Calculated properties

Crystal, Space group, System, Functional, Remark, Result, measured
Ir₂Si, P-62m, -, AM05, -, density of electronic states g(E) within roughly 0.2 eV on either side of the Fermi level 0.890 states/eV per atom, -
HgZn₅Se₄Te₂, P31m, -, PBEsol, -, E_f -0.49 eV atom⁻¹, -
CaRuO₄, I4₁/a, -, LAK, not the ground state, magnetization M 0.33 μB per atom, -
Li₅PO, P4/mmm, -, r2SCAN, -, mean atomic volume 10.9 Å³ per atom, -
FeRhPt, I4mm, +2.4% shear strain between [001] and [100], r2SCAN, not the ground state, density of electronic states g(E) within roughly 0.2 eV on either side of the Fermi level 0.669 states/eV per atom; mean magnitude of the group velocity on the Fermi surface 5.041 10⁵ m/s; spin polarization near E_F -34.12 %; highest spin magnetic moment among all atomic sites 3.411 Bohr magnetons, -
GaAl₃P₂Sb₂, Cm, "(001) biaxial strain, ε = +3%", DD-r²SCANH, -, calculated E_g^dir 0.927 eV, -
gamma-trititanium pentoxide, -, "+1.5% shear, axes [010] and [100]", PBEsol, -, calculated bandgap energy 0.00 eV, "unstrained Ti3O5 (C2/m): band gap = 0.3 eV (single crystal, 295 K, onset of optical conductivity from polarized reflectivity)"
SrCuSn₂Ge, I4mm, -, PBEsol, -, elastic tensor component C33 96.82 GPa; elastic tensor component C44 33.30 GPa; VRH Poisson's ratio 0.331; isotropic aggregate V_P 3.756 km/s; transverse acoustic velocity v_T in polycrystalline form 1.889 km/s; Debye temperature from elastic constants 221.3 K, -
MgLa₃Ce₃Sn, P-4m2, "(110) biaxial strain, ε = +2%", SevenNet-l3i5 (machine-learned potential), -, mean atomic volume 31.0 Å³ per atom, -
Bi₂TeO₆, Aea2, -, r2SCAN, -, harmonic mean of the directional hole effective masses 2.863 m_0, -
Y2Al3Si2, C2/m, -3.6% biaxial strain in the (100) plane, AM05, -, density of electronic states g(E) within roughly 0.2 eV on either side of the Fermi level 0.298 states/eV per atom, -
Mn₆O, P-31m, -, LDA+U, -, density of electronic states g(E) within roughly 0.2 eV on either side of the Fermi level 0.925 states/eV per atom, -
PbCd₂ZnSe₄, Cm, "(010) biaxial strain, ε = +0.8%", MACE-MPA-0 (machine-learned potential), -, strain energy 0.669 meV atom⁻¹; average in-plane stress (tensile positive) 0.444 GPa, -
ZnGa₂S₂TeSe, P1, -, PBEsol, -, mean atomic volume 23.7 Å³ per atom, -
Ba₂RuHgN, P4/mmm, -, r²SCAN+SOC, -, density of electronic states g(E) within roughly 0.2 eV on either side of the Fermi level 0.519 states/eV per atom, -
tetragonal Sr₂CoOsO₆, -, -, AM05, doubtful: it includes the strain energy of another functional's geometry, E_f -1.77 eV atom⁻¹, -
C₁₃H₉NSe, P2₁2₁2₁, -, HSE06+D3(BJ), -, calculated E_g^dir 3.268 eV, -
MgAu2Ga, Fm-3m, -, r2SCAN, doubtful, mean magnitude of the group velocity on the Fermi surface 11.98 10⁵ m/s, -
MnAu₉Cu₂, P4/mmm, under 15 GPa, PBEsol, -, calculated bandgap energy 0.00 eV, -
NiHgC₆N₆, Fm-3m, -, PBEsol, -, average electron effective mass 1.46 m_0, -
CoIrSi₄, P4/mmm, -, r2SCAN, -, mean atomic volume 13.8 Å³ per atom, -
MgPbSnSe3, P3m1, -, MACE-MPA-0 (machine-learned potential), -, mean atomic volume 26.3 Å³ per atom, -
TiNb₅NiPt, Pmm2, -, SevenNet-0 (machine-learned potential), -, K_0 183 GPa, -
cubic lanthanum scandate, -, -, PET-OMat-S (machine-learned potential), -, mean atomic volume 13.5 Å³ per atom, LaScO3 (Pnma): volume = 13.31 Å³/atom (diffraction)